Computed values

- trigonal YScGaN₃ [#156]: LDA electron effective mass 0.35 m_e
- trigonal InTiAs₂ [#156]: MS2 average DOS within approximately ±0.2 eV of the Fermi level 0.374 states/eV per atom, mean Fermi speed 2.565 10⁵ m/s, spin polarisation in the vicinity of the Fermi level 90.24 %, highest spin magnetic moment among all atomic sites 0.738 Bohr magnetons
- hexagonal TaMoS₄ [#187]: LDA formation energy -1.33 eV/atom
- monoclinic ordered AlAs₀.₈₇₅Sb₀.₁₂₅ [#6], under biaxial strain of +2% in the (001) plane: GGA-PBEsol E_strained − E_unstrained 6.759 meV per atom, average in-plane normal stress (+ tensile, − compressive) 2.280 GPa
- monoclinic ordered In₁.₅Ga₀.₅SbBi [#8]: PET-OMat-S (machine-learned potential) (remark: without LO-TO splitting) ω_max(Γ) 183 cm-1
- hexagonal BaAs₂ [#191]: LDA (remark: doubtful) mean Fermi speed 4.192 10⁵ m/s
- monoclinic Ge₂BiSb₃Te₈ [#8], uniaxially strained by +3% along [010], zero transverse strain: GGA-PBEsol average nearest-neighbour interatomic distance 2.976 Å, shortest bond length from Sb to its first coordination sphere 3.008 Å, maximum distance from Sb to its first-shell neighbors 3.295 Å
- cubic CdCl₂ [#225]: PBE+D3(BJ) formation energy -1.01 eV/atom; vs measured: CdCl2 (R-3m): formation enthalpy = -391.5 kJ/mol, or -1.353 eV/atom (298 K)
- rhombohedral ordered GaP₀.₆As₀.₄ [#160], uniaxially strained by +1% along [0001], zero transverse strain: GFN1-xTB (tight binding) E_strained − E_unstrained 0.873 meV per atom, tension-positive uniaxial stress 1.203 GPa
- tetragonal Ba₂ZrPbO₆ [#123], in the unit cell of Ba₂TiPbO₆: revPBE calculated band gap 0.98 eV
- orthorhombic Sc₂In₃AlN₆ [#38]: revTPSS hole effective mass (harmonic mean over directions) 1.699 m_e
- orthorhombic SrBiO₂I [#63], -1.5% [100] uniaxial strain: GGA-PBEsol maximum distance from Sr to its first-shell neighbors 2.457 Å, average lateral strain 0.428 %
- tetragonal TiNbCo₆ [#123], under biaxial strain of -0.75% in the (001) plane: r²SCAN calculated band gap 0.00 eV
- zinc blende AlP, +3% [001] uniaxial strain: GGA-PBEsol atomic volume 20.6 Å³ per atom
- rhombohedral K₄CdP₂ [#166], -0.8% [11-20] uniaxial strain: r²SCAN (remark: doubtful) relative permittivity ε_r (electronic contribution, averaged over directions) 4.459, long-wavelength refractive index n_∞ averaged over polarisation directions 2.112
- trigonal TiO₂ [#152], +0.8% [1-100] uniaxial strain: GGA-PBEsol average lateral strain -0.301 %
- tetragonal PdSe [#84], under biaxial strain of +1.5% in the (001) plane: GGA-PBE E_strained − E_unstrained 3.404 meV per atom, average in-plane normal stress (+ tensile, − compressive) 1.794 GPa
- SiC [Pnnm]: GGA-PBEsol atomic volume 10.9 Å³ per atom; vs measured: SiC (R3m): volume = 10.33 Å³/atom (diffraction)
- FeCoNi [P3m1]: GGA-PBE atomic volume 11.3 Å³ per atom
- cubic Li₂CuIn [#225]: PET-OMat-S (machine-learned potential) formation energy -0.14 eV/atom
- Ge3Si [P3m1], -1.5% uniaxial strain along [0001]: Tersoff (force field) E_strained − E_unstrained 2.491 meV per atom, tension-positive uniaxial stress -2.432 GPa
- tetragonal AlPO₄ [#82]: SCAN calculated band gap 6.35 eV; vs measured: AlPO4 (phase not stated): optical gap = 8.1 eV
- MnBi₂Se₂Te₂, 2D sheet: vdW-DF2 electron affinity 5.05 eV
- GaScO3 [P3m1]: PBE+D3(BJ) electron effective mass 0.32 m_e